| Crystal | Space group | Method | Remark | Result | experimental value |
|---|---|---|---|---|---|
| CsWN2F | P4/mmm | PET-MAD-S 1.6 (machine-learned potential) | - | G_H 113.3 GPa; polycrystalline Young's modulus (Hill) 268.7 GPa; elastic tensor component C11 429.3 GPa; elastic tensor component C12 105.8 GPa; elastic tensor component C13 39.16 GPa; elastic tensor component C33 185.2 GPa | - |
| trigonal Te | P3221 | DFT-r2SCAN | without LO-TO splitting | highest Γ-point phonon frequency 142 cm⁻¹ | highest zone-centre phonon = 142 cm⁻¹ (Raman) |